First-principles data

crystal, symmetry, system, functional, remark, result, experiment
tetragonal platinum(II) sulfide, -, at 16 GPa, DFT-r2SCAN, -, computed min. direct gap 0.900 eV, "PtS (tetragonal, B17, P42/mmc) at ambient pressure: optical gap = 0.8 eV (polycrystal)"
L10 AuCu, P4/mmm, -, DFT (LDA), -, mean density of states in a window of roughly ±0.2 eV centred on EF 0.294 states/eV per atom; Fermi-surface average of vF 9.537 10⁵ m/s, -
Ru2Ir, P-3m1, -, DFT-PBE, -, mean density of states in a window of roughly ±0.2 eV centred on EF 0.948 states/eV per atom; Fermi-surface average of vF 5.714 10⁵ m/s, -
Al2NP, R-3m, -, DFT (LDA), -, mean density of states in a window of roughly ±0.2 eV centred on EF 0.205 states/eV per atom; Fermi-surface average of vF 8.242 10⁵ m/s, -
In2GaN3, P-3m1, -, MACE-MPA-0 (machine-learned potential), -, cell volume per atom 11.9 Å^3/atom, -
sodium hydride (NaH), Fm-3m, -, DFT-PBE, -, B0 23 GPa, "bulk modulus = 19.4 GPa (powder, high-pressure X-ray diffraction)"
alpha-lithium oxide, -, -, revPBE, -, cell volume per atom 8.8 Å^3/atom, volume = 8.22 Å³/atom (diffraction)
hexagonal cadmium sulfide, -, -, PBE0@PBE, -, computed E_gap 2.83 eV, "band gap = 2.42 eV (wurtzite, at Γ)"
CuAu-type InGaP2, -, -, DFT-PBEsol, -, average electron effective mass 0.08 m0, "InGaP2 (alloy, F-43m): electron mass = 0.092 m_e (film, optically detected cyclotron resonance)"
BaMg2Sb2, P-3m1, +0.8% biaxial strain in the (0001) plane, DFT-PBEsol, -, minimum optical phonon frequency ω_min at the Γ point (imaginary modes negative) 69.20 cm-1; average lattice thermal conductivity at 300 K 5.950 W/(m·K); in-plane (⊥ c) lattice thermal conductivity at 300 K 6.226 W/(m·K); c-axis lattice thermal conductivity at 300 K 5.399 W/(m·K); directionally averaged lattice thermal conductivity at 300 K without isotope scattering 6.060 W/(m·K), -
Ta2MoCN2, Amm2, -, DFT-r2SCAN, -, cell volume per atom 11.3 Å^3/atom, -
rhombohedral Al4C3, R-3m, at 4 GPa, DFT-PBE, -, computed E_gap 1.49 eV, "Al4C3 (R-3m) at ambient pressure: band gap = 2.3 eV (single crystal, optical absorption)"
anatase (titanium dioxide), -, -, PET-OMAD-S (machine-learned potential), -, B0 190 GPa, "bulk modulus = 179 GPa (anatase, single crystal, 298 K, high-pressure single-crystal X-ray diffraction)"
boron phosphide (BP), P63/mmc, -, DFT-PBEsol, -, B0 167 GPa, "BP (diamond-like, F-43m): bulk modulus = 174 GPa"
MgZnO2, R-3m, +1.6% uniaxial strain along [1-100], PET-OMAD-S (machine-learned potential), -, strain-induced change in total energy 1.827 meV/atom; axial stress under uniaxial loading (tensile positive) 3.712 GPa, -
Mg2ZnO3, I4/mmm, +0.75% biaxial strain in the (001) plane, PBE+D3(BJ), -, average electron effective mass 0.29 m0, -
Y2C, R-3m, -, DFT-PBEsol, -, unit cell dimension a 3.562 Å; cell length c 18.27 Å; ρ_calc 4.710 g/cm^3; average nearest-neighbour interatomic distance 2.453 Å; minimum first-shell coordination distance d_min of C 2.453 Å; distance from C to its farthest first-shell neighbor 2.453 Å, "a = 3.617, c = 17.96 Å (anti-CdCl2 type)"
cubic ReO3, Pm-3m, at 20 GPa, DFT-PBE, without LO-TO splitting, highest-frequency Γ mode without LO–TO splitting 839 cm-1, -
TiAl2Ru3, P4/mmm, -, DFT-PBEsol, -, formation energy -0.69 eV per atom, -
ScInN2, P-4m2, -, revPBE, -, computed min. direct gap 2.098 eV, -
hcp zirconium, -, at 6 GPa, DFT-r2SCAN, -, product of resistivity and electron mean free path in the ab plane 16.14 10⁻¹⁶ Ω m²; ρ × λ parallel to the c axis 10.52 10⁻¹⁶ Ω m², -
Al3P2As, Imm2, -, DFT (LDA), doubtful, average electron effective mass 0.31 m0, -
Mo3Ag, Pm-3m, -, DFT-r2SCAN, -, mean density of states in a window of roughly ±0.2 eV centred on EF 0.549 states/eV per atom; Fermi-surface average of vF 6.883 10⁵ m/s; isotropic shear modulus μ (Hill approximation) 92.33 GPa; Young's modulus (Voigt–Reuss–Hill average) 245.0 GPa; elastic stiffness c11 289.2 GPa; elastic stiffness c12 208.9 GPa, -
CdAlGaS4, I-4, -, PET-OMAD-S (machine-learned potential), -, formation energy -0.84 eV per atom, -
cubic zinc sulfide, -, "+2.4% biaxial strain in the (001) plane, other dimensions held", SevenNet-0 (machine-learned potential), -, strain-induced change in total energy 10.86 meV/atom; direction-averaged in-plane stress σip (positive for tension) 3.411 GPa, -
CoRhAl3, P3m1, -, MACE-MPA-0 (machine-learned potential), -, formation energy -0.65 eV per atom, -
beta-cristobalite SiO2, I-42d, +2.25% biaxial strain in the (001) plane, non-SCC DFTB (tight binding), -, strain-induced change in total energy 1.776 meV/atom; direction-averaged in-plane stress σip (positive for tension) 0.898 GPa, -
gold (Au), -, -1% biaxial strain in the (001) plane, PW91, doubtful, strain-induced change in total energy -0.027 meV/atom, -
elpasolite Cs2NaYBr6, -, -, DFT-PBEsol, doubtful, harmonic mean of the directional hole effective masses 1.311 m0, -
Hf2ZrCN2, P-3m1, -, DFT-r2SCAN, -, product of resistivity and electron mean free path in the ab plane 8.573 10⁻¹⁶ Ω m²; ρ × λ parallel to the c axis 9.689 10⁻¹⁶ Ω m²; νH 0.217; polycrystalline longitudinal sound velocity 6.734 km/s; transverse acoustic velocity vT in polycrystalline form 4.046 km/s; Debye temperature derived from elastic moduli 581.0 K, -
YGaN2, I-42d, -, DFT (LDA), without LO-TO splitting, highest-frequency Γ mode without LO–TO splitting 676 cm-1, -
3C-silicon carbide, F-43m, +1% uniaxial strain along [110], DFT (LDA), -, harmonic mean of the directional hole effective masses 0.515 m0; strain-induced change in total energy 1.498 meV/atom; axial stress under uniaxial loading (tensile positive) 4.733 GPa, "unstrained SiC (3C, F-43m): hole mass = 0.45 m_e"